{"formula": "Bi1 Hf2 K1 O6", "sg": "#25", "case": "uniaxial strain ε = +1.5% along [010]", "xc": "r2SCAN meta-GGA", "average volume per atom [Å³ per atom]": 14.1}
{"formula": "Hf1 Te4 W1", "sg": "#187", "case": "under 4 GPa pressure", "xc": "rev-vdW-DF2", "average volume per atom [Å³ per atom]": 25.2}
{"formula": "Se2 Sn1", "sg": "#72", "xc": "PET-MAD-S 1.6+D3(BJ) (machine-learned potential)", "average volume per atom [Å³ per atom]": 32.4, "expt.": "Se2 Sn1 (P-3m1): volume 25.74 Å³/atom (diffraction)"}
{"formula": "TeBr2", "sg": "P42/mnm", "xc": "DFT-LDA", "average volume per atom [Å³ per atom]": 37.1}
{"formula": "S6 Sn1 Ta2", "sg": "#12", "xc": "PBE+D3(BJ)", "average volume per atom [Å³ per atom]": 19.8}
{"formula": "Si2COS", "sg": "Cc", "case": "-1.6% uniaxial strain along [010]", "xc": "DFT (PBEsol)", "average volume per atom [Å³ per atom]": 15.5}
{"formula": "Bi2 Hg1 Si1", "sg": "#156", "case": "under 3 GPa pressure", "xc": "PET-OMAD-S (machine-learned potential)", "average volume per atom [Å³ per atom]": 31.6}
{"formula": "SnGeSb4Se8", "sg": "Cm", "case": "+3% biaxial strain in the (010) plane", "xc": "DFT (PBEsol)", "average volume per atom [Å³ per atom]": 28.4}
{"formula": "In1 Mg2 O2 Sb1", "sg": "#139", "case": "under 4 GPa pressure", "xc": "r2SCAN meta-GGA", "average volume per atom [Å³ per atom]": 15.7}
{"formula": "CuGaS2", "sg": "P4/mmm", "case": "-0.8% uniaxial strain along [001]", "xc": "DFT-LDA", "average volume per atom [Å³ per atom]": 14.8, "expt.": "unstrained CuGaS2 (I-42d): volume 18.72 Å³/atom (diffraction)"}
{"formula": "Al1 O4 Sc1 Zn1", "sg": "#160", "xc": "DFT (PBEsol)", "average volume per atom [Å³ per atom]": 11.3}
{"formula": "Co1 Cu5 Ni4", "sg": "#187", "case": "(0001) biaxial strain, ε = -0.75%", "xc": "EAM (force field)", "average volume per atom [Å³ per atom]": 11.4}
{"formula": "ZrSnSi2O8", "sg": "Pm", "xc": "MACE-MPA-0 (machine-learned potential)", "average volume per atom [Å³ per atom]": 10.4}
{"formula": "Ge1 Si7", "sg": "#38", "xc": "GFN1-xTB (tight binding)", "average volume per atom [Å³ per atom]": 22.3}
{"formula": "La1 Pt5", "sg": "#191", "xc": "PW91", "average volume per atom [Å³ per atom]": 19.0, "expt.": "volume 18.42 Å³/atom (diffraction)"}
{"formula": "Hf1 Mo2 Ti1", "sg": "#10", "case": "under 6 GPa pressure", "xc": "DFT (PBE)", "average volume per atom [Å³ per atom]": 16.7}
{"formula": "TiVSi4", "sg": "Amm2", "case": "+1.5% uniaxial strain along [001]", "xc": "DFT (PBE)", "average volume per atom [Å³ per atom]": 13.9}
{"formula": "delta′-NbN", "sg": "P63/mmc", "xc": "DFT (PBE)", "average volume per atom [Å³ per atom]": 10.7, "expt.": "volume 10.55 Å³/atom (diffraction)"}
{"formula": "C1 Zr1", "sg": "#194", "xc": "r2SCAN meta-GGA", "average volume per atom [Å³ per atom]": 13.0, "expt.": "C1 Zr1 (Fm-3m): volume 12.98 Å³/atom (298 K, diffraction)"}
{"formula": "SrHfP2", "sg": "R-3m", "case": "at 0.5 GPa", "xc": "SevenNet-l3i5 (machine-learned potential)", "average volume per atom [Å³ per atom]": 22.8}
{"formula": "Fe4 La1 P12", "sg": "#204", "case": "(001) biaxial strain, ε = +2.25%", "xc": "DFT-LDA", "average volume per atom [Å³ per atom]": 14.0, "expt.": "unstrained Fe4 La1 P12 (Im-3): volume 14.13 Å³/atom (diffraction)"}
{"formula": "zinc-blende BeS", "sg": "#216", "case": "uniaxial strain ε = -3% along [001]", "xc": "PBEsol+D3(BJ)-ATM", "average volume per atom [Å³ per atom]": 13.7}
{"formula": "Au1 Mn2 Ni4 Pd1", "sg": "#47", "xc": "DFT (PBEsol)", "average volume per atom [Å³ per atom]": 12.3}
{"formula": "Mo1 N2 Ti1", "sg": "#5", "xc": "PET-OMat-S (machine-learned potential)", "average volume per atom [Å³ per atom]": 9.9}
{"formula": "Ca1 Cl1 N1 Sr1", "sg": "#160", "case": "(0001) biaxial strain, ε = +1.2%", "xc": "PET-OMAD-S (machine-learned potential)", "average volume per atom [Å³ per atom]": 20.7}
{"formula": "O2 Si1", "sg": "#198", "xc": "Tersoff (force field)", "average volume per atom [Å³ per atom]": 16.0, "expt.": "volume 15.29 Å³/atom (diffraction)"}
{"formula": "Sn3Ge2C9", "sg": "R3m", "case": "at 0.5 GPa", "xc": "vdW-DF2", "average volume per atom [Å³ per atom]": 13.6}
{"formula": "PtIn2", "sg": "Fm-3m", "xc": "MS2", "average volume per atom [Å³ per atom]": 21.5, "expt.": "volume 21.48 Å³/atom (diffraction)"}
{"formula": "Ag1 Al2 Cu1 Se4", "sg": "#82", "xc": "MACE-MPA-0+D3(BJ) (machine-learned potential)", "average volume per atom [Å³ per atom]": 22.8}
{"formula": "Ba1 O9 Pb3 Sr2", "sg": "#164", "xc": "MACE-MPA-0 (machine-learned potential)", "average volume per atom [Å³ per atom]": 16.0}
{"formula": "B1 PbSe", "xc": "MACE-MPA-0 (machine-learned potential)", "average volume per atom [Å³ per atom]": 30.2, "expt.": "volume 28.67 Å³/atom (298 K, diffraction)"}
{"formula": "RbCuTiN2", "sg": "P-4m2", "case": "-3% uniaxial strain along [100]", "xc": "DFT (PBEsol)", "average volume per atom [Å³ per atom]": 16.1}